formula; space group; case; expt.; functional; remark; result
PdCoOSe; R3m; -; -; CHGNet 0.3.0 (machine-learned potential); -; bulk modulus 62 GPa
CdI2-type titanium ditelluride; -; -; -; DFT (LDA); -; lowest optical phonon at the zone centre (negative if imaginary) 103.5 cm⁻¹
BaSrHf2O6; Fm-3m; -; -; DFT (LDA); doubtful: the cell's symmetry or starting geometry may have kept it from a lower structure; computed band gap 3.63 eV
Y2Lu5GaN8; P4/mmm; -; -; PET-OMat-S (machine-learned potential); -; "elastic constant C44 124.3 GPa; Poisson's ratio (Hill average) 0.197; longitudinal speed of sound in a polycrystal 5.860 km/s; transverse speed of sound in a polycrystal 3.600 km/s; elastic Debye temperature 497.4 K"
Al2SeS; P-6m2; -; -; PBE+D3(BJ); -; "hole mass (harmonic mean over directions) 0.516 m_e; shear modulus (Hill average) 19.90 GPa; Young's modulus (Hill average) 49.57 GPa; elastic constant C11 102.4 GPa; elastic constant C12 27.71 GPa"
3C-SiC; F-43m; +1.5% biaxial strain in the (001) plane, other dimensions held; unstrained SiC (zincblende, F-43m): electron mass = 0.31 m_e; DFT (PBEsol); -; electron effective mass 0.29 m_e
ZrAl3-type Pd3In; -; I4/mmm starting geometry (form 1); -; PET-OMAD-S (machine-learned potential); -; "elastic constant C44 81.57 GPa; Poisson's ratio (Hill average) 0.356; longitudinal speed of sound in a polycrystal 4.458 km/s; transverse speed of sound in a polycrystal 2.108 km/s; elastic Debye temperature 282.5 K"
GaScO3; R3; -; -; DFT (PBEsol); -; formation energy -2.67 eV/atom
hcp palladium; P6_3/mmc; +4.5% shear deformation between [1-100] and [0001]; -; CHGNet 0.3.0 (machine-learned potential); -; "energy relative to the unstrained cell 2.224 meV/atom; shear stress 1.031 GPa"
PbSrTi2O6; P4mm; +3% [110] uniaxial strain, lateral dimensions fixed; -; WC; -; computed smallest direct gap 2.262 eV
alpha-SnO; P4/nmm; -; volume = 17.46 Å³/atom (diffraction); r²SCAN+D3(BJ); -; volume 17.2 Å³/atom
Ge2SSe; -; sheet, +4% biaxial strain in its plane; -; DFT (LDA); without LO-TO splitting; highest zone-center phonon 324 cm-1
SiGeO4; Pmn2_1; -; -; DFT (PBE); -; "lowest optical phonon at the zone centre (negative if imaginary) 176.9 cm⁻¹; mean electronic relative permittivity 3.934; long-wavelength refractive index (mean over directions) 1.983"
TaTiRu2; P4/mmm; -; -; PW91; doubtful: it includes the strain energy of another functional's geometry; formation energy -0.53 eV/atom
YIn2GaO6; R3; -; -; DFT (PBE); without LO-TO splitting; highest zone-center phonon 585 cm-1
Cr4OS3Br4; Pmm2; -; -; rev-vdW-DF2; -; magnetic moment 1.00 μB/atom